Crystal; Symmetry; Theory; Volume [Å³/atom]; experiment
SmPtSi; I41md, #109; r2SCAN meta-GGA; 21; -
LuPt2Si; Pnma, #62; r2SCAN meta-GGA; 17; -
RbLuTe2; R-3m, #166; r2SCAN+rVV10; 36; -
Sr2BiBr; R-3m, #166; r2SCAN+rVV10; 37; -
fluorite-type ScH2; Fm-3m; r2SCAN meta-GGA; 9; volume 9.12 Å³/atom (diffraction)
KZnSb; P63/mmc; r2SCAN+rVV10; 30; volume 31.24 Å³/atom (diffraction)